MgO2Zn [P4/mmm] (ε_[110] = +1.5%, uniaxial) was studied in BEEF-vdW, where its volume equals 10.1 Å³/atom.

Within SOGGA, wolframite-type scandium orthotantalate is found to have a volume of 11.5 Å³/atom.

Within DFT (PBEsol), Ag3F7Sn [Cm] (at 2 gigapascals) is found to have a volume of 13.5 Å³/atom.

Within r2SCAN meta-GGA, La2Ag2O5 [C2/m] (-3% biaxial strain in the (100) plane) is found to have a volume of 14.7 Å³/atom.

Ag6Zn [C2/m] was studied in r2SCAN meta-GGA, where its volume equals 16.8 Å³/atom.

Nb5Co [P2/m] was studied in HSE12s (remark: doubtful: the cell isn't fully relaxed), where its volume equals 16.5 Å³/atom.

As2BaCu [R-3m] was studied in r2SCAN+SOC, where its volume equals 23.8 Å³/atom.

Within BEEF-vdW, double perovskite strontium aluminum tantalate [Fm-3m] (ε_[001] = +2.4%, uniaxial) is found to have a volume of 12.3 Å³/atom.

Within MACE-MPA-0 (machine-learned potential), Au9HfNb2 [P-3m1] is found to have a volume of 18.4 Å³/atom.

Within r2SCAN meta-GGA, ferroelectric LiNbO3 [R3c] (-1% biaxial strain in the (11-20) plane) is found to have a volume of 10.4 Å³/atom. Experimentally, unstrained LiNbO3 (R3c) has a volume of 10.62 Å³/atom (diffraction).

shcherbinaite (vanadia) ((001) in-plane biaxial strain of -1%) was studied in MACE-MPA-0 (machine-learned potential), where its volume equals 14.2 Å³/atom. In the lab, unstrained V2O5 (Pmmn) shows a volume of 12.80 Å³/atom (292 K, diffraction).

Within DFT (PBEsol), RuTi5 [Cmmm] (ε_[100] = +1%, uniaxial) is found to have a volume of 15.8 Å³/atom.